DFT results

formula	space group	case	experiment	theory	remark	result
NbMoSe4	-	2D sheet	-	GGA-PBE	-	density of states within about 0.2 eV of the Fermi level 0.629 states/eV per atom
cubic Cr3PtN	Pm-3m	biaxial ε∥ = +3.6%, (111) plane	-	rSCAN	-	magnetic moment 1.60 μB per atom
SnPtSe4	P-3m1	-	-	HSE	-	theoretical band gap 0.00 eV
MnCoPdNi	Pmm2	-3% biaxial strain in the (001) plane	-	WC	-	magnetic moment 1.55 μB per atom
YScIn2Al2N6	P3m1	-0.5% uniaxial strain along [0001]	-	GGA-PBEsol	-	mean transverse strain 0.101 %
trigonal Ge2SbAuTe5	P3m1	biaxial ε∥ = -1%, (0001) plane	-	GGA-PBE	-	density of states within about 0.2 eV of the Fermi level 0.643 states/eV per atom; energy relative to the unstrained cell 0.990 meV/atom; mean in-plane stress, positive in tension -0.577 GPa
tetragonal CaPd2As2	I4/mmm	-	-	GGA-PBE	-	volume 19.5 Å³ per atom
trigonal In6SbAs5	P3m1	-3% strain applied along the [0001] axis	-	PBE+D3(BJ)	-	energy relative to the unstrained cell 6.716 meV/atom; uniaxial stress, positive in tension -2.389 GPa
monoclinic OsRuAl4	C2/m	strained +1.2% in shear between [010] and [100]	-	GGA-PBEsol	-	mean distance to the nearest neighbour 2.579 Å; shortest distance from Os to its first shell of neighbours 2.589 Å; longest distance from Os to its first shell of neighbours 3.141 Å
trigonal Li2SnN2	P-3m1	strained +1.12% in shear between [0001] and [1-100]	-	MACE-MPA-0 (machine-learned potential)	without LO-TO splitting	highest zone-center phonon 514 cm⁻¹
NbW3S8	-	2D sheet	-	GGA-PBE	-	work function 5.82 eV
tetragonal Ag2HgI4	I-4	-	a = 6.319, c = 12.606 Å (298 K, powder neutron diffraction), density = 6.1 g/cm³ (tetragonal)	r²SCAN	-	lattice constant a 6.427 Å; lattice constant c 12.91 Å; density 5.753 g/cm³; mean distance to the nearest neighbour 2.844 Å
NaCuBr2	P4/mmm	-	-	GGA-PBE	-	bulk modulus 32 GPa
CuSe	P42/mmc	-	CuSe (klockmannite, P63/mmc): density = 6.122 g/cm³ (298 K, X-ray density)	GGA-PBEsol	-	density 5.766 g/cm³; mean distance to the nearest neighbour 2.392 Å; lattice constant a 3.630 Å; lattice constant c 6.229 Å; mean distance from the Se site to its 4 nearest neighbours 2.392 Å
cinnabar-type CdTe	-	lattice fixed to that of HgTe	-	GGA-PBEsol	-	lowest optical phonon at the zone centre (negative if imaginary) 17.09 cm⁻¹
Hg2SSe	P3m1	-	-	GGA-PBEsol	-	formation energy -0.22 eV per atom
WC-type NbN	-	biaxial ε∥ = +1.5%, (11-20) plane	-	GGA-PBE	without LO-TO splitting	highest zone-center phonon 493 cm⁻¹
tetragonal Al2PAs	P-4m2	-	-	PBEsol+D3(BJ)+SOC	-	electron effective mass 0.29 electron masses
ZrHf2TiS8	C222	+3% uniaxial strain along [001]	-	GGA-PBE	-	energy relative to the unstrained cell 5.192 meV/atom; uniaxial stress, positive in tension 2.437 GPa
orthorhombic MnNiSSe	Pmc2_1	+1% strain applied along the [100] axis	-	LDA	-	volume 16.5 Å³ per atom
trigonal In6AsSb5	P3m1	-	-	SevenNet-0 (machine-learned potential)	-	volume 35.4 Å³ per atom
tetragonal WNi	P4/mmm	biaxial ε∥ = -3.6%, (001) plane	-	r²SCAN	-	mean Fermi velocity 4.120 10⁵ m/s
orthorhombic GeSiO4	Cmmm	+2% strain applied along the [010] axis	-	LDA	-	volume 8.5 Å³ per atom
monoclinic Sn3Ge5	Pm	biaxial ε∥ = +0.5%, (001) plane	-	r²SCAN	-	lattice constant a 7.425 Å; lattice constant b 4.275 Å; lattice constant c 7.413 Å; density 5.388 g/cm³; mean distance to the nearest neighbour 2.567 Å; shortest distance from Sn to its first shell of neighbours 2.603 Å